formula, space group, system, theory, remark, result, observed
RbCdYBr6, P312, -, DFT (LDA), doubtful: it includes the strain energy of another functional's geometry, ΔH_f -1.77 eV/atom, -
Mg2Hg4Se3S3, "P1, triclinic", -, SOGGA, doubtful: the gap is so narrow that the bands may be inverted, electron band mass 0.05 m0, -
ScBr2Cl, "P1, triclinic", -, r²SCAN+D3(BJ), -, calculated minimum direct band gap 3.564 eV, -
MnCo, "Pmma, orthorhombic", at 2 GPa, DFT-r2SCAN, without LO-TO splitting, ω_max(Γ) 327 cm-1, -
NbNi2, "Immm, orthorhombic", -, MS-PBEl, -, DOS within ~0.2 eV of E_F 0.710 states/eV per atom; mean carrier speed at the Fermi energy 3.640 10⁵ m/s, -
Ge2AlTaO6, R-3m, -, DFT-HSE06, -, calculated minimum direct band gap 3.268 eV; directional harmonic mean hole mass ⟨1/m_h*⟩⁻¹ 0.688 m0; G_VRH 87.76 GPa; polycrystalline Young's modulus (Hill) 220.1 GPa; Poisson's ratio (Voigt–Reuss–Hill average) 0.254; longitudinal wave speed c_L in a polycrystal 6.506 km/s, -
TiAl7, "P2/m, monoclinic", -, DFT (LDA), -, cell volume per atom 15.8 Å3/atom, -
RbLuSe2, R-3m, -, vdW-DF, -, ΔH_f -1.87 eV/atom, -
Cs2SiCl6, "Fm-3m, cubic", -, DFT-PBEsol, -, bulk modulus K 12 GPa, -
ZrPdSn, F-43m, -, PET-MAD-S 1.6 (machine-learned potential), without LO-TO splitting, ω_max(Γ) 200 cm-1, -
Al5P3AsSb, "R3m, rhombohedral", -, DFT-PBEsol, "doubtful: differences from other cells or methods may come from unequal k-meshes, smearings or other settings; without LO-TO splitting", ω_max(Γ) 436 cm-1, -
MgZn2SSe2, Immm, -, PET-MAD-S 1.6 (machine-learned potential), -, ΔH_f -0.89 eV/atom, -
CaSn2Sb, "P4/mmm, tetragonal", -, DFT-HSE06, -, lowest optical phonon frequency at Γ (imaginary shown as negative) 32.34 cm-1, -
Li3Ga, "Fm-3m, cubic", "-3.6% biaxial strain in the (110) plane, other dimensions held", DFT-r2SCAN, -, lowest optical phonon frequency at Γ (imaginary shown as negative) 216.8 cm-1, -
Ge2C, "I-4m2, tetragonal", -, DFT-PBEsol, -, DOS within ~0.2 eV of E_F 0.065 states/eV per atom, -
NbTeS4, "C2/m, monoclinic", -, HSE06+D3(BJ), -, calculated bandgap energy 0.00 eV, -
K4GaBr5, I4, "+3% biaxial strain in the (001) plane, other dimensions held", DFT-r2SCAN, without LO-TO splitting, ω_max(Γ) 125 cm-1, -
ZnAsS3, C2/m, "+1.5% biaxial strain in the (001) plane, other dimensions held", rVV10, -, E_strained − E_unstrained 3.975 meV per atom; average in-plane stress (σ_xx + σ_yy)/2 (tensile > 0) 1.903 GPa, -
InB2AlN4, I-4, -, MACE-MPA-0+D3(BJ) (machine-learned potential), -, C44 159.7 GPa; Poisson's ratio (Voigt–Reuss–Hill average) 0.274; empirically estimated Vickers hardness 17.38 GPa; longitudinal wave speed c_L in a polycrystal 8.396 km/s; isotropic aggregate V_S 4.686 km/s; θ_D from the mean sound velocity 755.5 K, -
HfZr2Pd, "P4/mmm, tetragonal", -, DFT-r2SCAN, -, room-temperature resistivity 44.8 μΩ·cm, -
Ti4RuCu, "P4/mmm, tetragonal", on the lattice of Ti4RuAg, optPBE-vdW, -, DOS within ~0.2 eV of E_F 0.689 states/eV per atom, -
BaSrB2S5, "P1, triclinic", -, DFT (LDA), -, calculated bandgap energy 2.41 eV, -
Pt2CuIn, P4/mmm, -, DFT-PBEsol, -, DOS within ~0.2 eV of E_F 0.255 states/eV per atom; mean carrier speed at the Fermi energy 6.107 10⁵ m/s, -
indium(I) selenide, "C2/m, monoclinic", -, HSEsol, doubtful: this method may have relaxed the cell to another structure than the given one, DOS within ~0.2 eV of E_F 0.190 states/eV per atom, -
Ca3BrCl5, Amm2, -, DD-RSH-CAM, -, calculated minimum direct band gap 7.915 eV, -
V2InC, P63/mmc, -, DFT-PBEsol, -, calculated bandgap energy 0.00 eV, -
Ca2Pd4SiGeP2, "Amm2, orthorhombic", -, DFT-r2SCAN, -, lowest optical phonon frequency at Γ (imaginary shown as negative) 81.98 cm-1, -
CaZn3Al, "I4mm, tetragonal", at 2 GPa, DFT-PBEsol, -, DOS within ~0.2 eV of E_F 0.410 states/eV per atom, -
Nb2Mo2VCr3C4, "I4mm, tetragonal", -, AM05, -, DOS within ~0.4 eV of E_F 0.643 states/eV per atom, -
ordered Ta0.5Nb1.5Ni, "Amm2, orthorhombic", "-2.4% biaxial strain in the (100) plane, other dimensions held", DFT-PBEsol, -, lowest optical phonon frequency at Γ (imaginary shown as negative) 124.7 cm-1, -
InAl2GaAs2Sb2, "Pm, monoclinic", -, DFT-HSE06, -, cell volume per atom 27.3 Å3/atom, -
gamma-gallium selenide, -, +1% uniaxial strain along [1-100], rVV10, -, cell volume per atom 25.8 Å3/atom, unstrained GaSe (P63/mmc): volume = 24.13 Å³/atom (diffraction)